We ran HSE06 on Bi2MnTe4 (manganese bismuth telluride) [No. 166] and found that its calculated energy gap is 1.13 eV. In experiments on it, the band gap is 0.17 eV (single crystal, 30 K, infrared interband onset). We ran HSE06 on F2 Na1 O2 P1 [No. 15] and found that its calculated energy gap is 7.46 eV. When Cl2 F2 Rb2 Sn1 [No. 62] is calculated with r2SCAN+rVV10, the calculated energy gap is 3.89 eV. When Cu4 Li2 Te8 Ti1 W1 [No. 119] is calculated with r2SCAN, the calculated energy gap is 0.66 eV. When NaLiCa4Sb2O2 [I4/mmm] is calculated with G0W0 with spin-orbit coupling, the calculated energy gap is 1.64 eV. When O4 Pt1 Sn1 [No. 62] is calculated with r2SCAN, the calculated energy gap is 2.05 eV. We ran r2SCAN on C1 Lu5 N4 [No. 87] and found that its calculated energy gap is 0.00 eV. We ran HSE06 on Ge1 Na1 O4 Rh1 [No. 91] and found that its calculated energy gap is 3.79 eV. When Al6As4O15 [P-1] is calculated with HSE06, the calculated energy gap is 5.06 eV. We ran HSE06 on CuCrS2 [R3m] and found that its calculated energy gap is 1.53 eV. In the lab, CuCrS2 (R3m) shows a band gap of 0.83 eV (nanostructure, UV-vis-NIR absorption). When Pd8 Zn7 [No. 71] is calculated with r2SCAN, the calculated energy gap is 0.00 eV. We ran HSE06 on pyrite-type CdSe2 and found that its calculated energy gap is 1.49 eV. We ran r2SCANh on Cs2 Ge3 Hf1 O9 [No. 19] and found that its calculated energy gap is 5.31 eV. When BeWN2 [P63mc] is calculated with HSE06, the calculated energy gap is 1.88 eV. When HfTaP2 [P63/mmc] is calculated with r2SCAN, the calculated energy gap is 0.00 eV. We ran r2SCAN on Be2 C1 Ga1 Ta3 [No. 216] and found that its calculated energy gap is 0.00 eV. We ran HSE06 on B1 H4 P1 [No. 19] and found that its calculated energy gap is 6.38 eV. We ran r2SCAN on S2 Se1 Zn1 [No. 40] and found that its calculated energy gap is 1.05 eV. When Li2AlBTe4 [Pc] is calculated with B3LYP, the calculated energy gap is 3.04 eV. We ran HSE06 on LuCuZnAsP [P3m1] and found that its calculated energy gap is 0.52 eV. When Ca1 In1 Li1 Pb1 Se4 [No. 74] is calculated with HSE06, the calculated energy gap is 0.20 eV. When As1 O6 Sb3 [No. 198] is calculated with HSE06, the calculated energy gap is 4.95 eV. When Tl4Si2Te5Se [C2] is calculated with HSE06, the calculated energy gap is 1.00 eV. We ran r2SCANh on Cu5 O8 Pt2 Zn1 [No. 71] and found that its calculated energy gap is 1.35 eV.